DFT results

compound & space group & system & theory & remark & result & expt. \\
\hline
silver antimonide AgSb$_{2}$ & P-3m1, #164 & - & r2SCAN meta-GGA & - & resistivity times mean free path, ρλ (along c) 12.36 10⁻¹⁶ Ω m² & - \\
CuAl2-type AgIn$_{2}$ & - & at 2 gigapascals & HISS & - & density of states within about 0.2 eV of the Fermi level 0.293 states/eV per atom & - \\
GaB$_{2}$P$_{3}$ & P3m1, #156 & -1.6% isotropic strain within the (0001) plane & DFT (PBEsol) & doubtful: the k-mesh, or the interpolation on it, may be too coarse & mean in-plane stress, positive in tension -3.989 GPa & - \\
iridium nitride Ir$_{4}$N & Pm-3m, #221 & - & SevenNet-l3i5 (machine-learned potential) & without LO-TO splitting & highest zone-center phonon 246 cm⁻¹ & - \\
intermetallic V$_{5}$Ni & Cmmm, #65 & - & DFT-LDA & - & density of states within about 0.2 eV of the Fermi level 1.167 states/eV per atom & - \\
In2B5P3As4 & R3m & - & PET-OMAD-S (machine-learned potential) & - & volume 16 Å³ per atom & - \\
intermetallic LaPdIn$_{2}$ & Fm-3m, #225 & - & r2SCAN meta-GGA & - & volume 23 Å³ per atom & LaPdIn2 (Cmcm): volume 23.24 Å³/atom (diffraction) \\
ordered Cs$_{1.5}$Rb$_{0.5}$LiP & Pm & - & PET-MAD-S 1.6 (machine-learned potential) & - & formation energy -0.5 eV per atom & - \\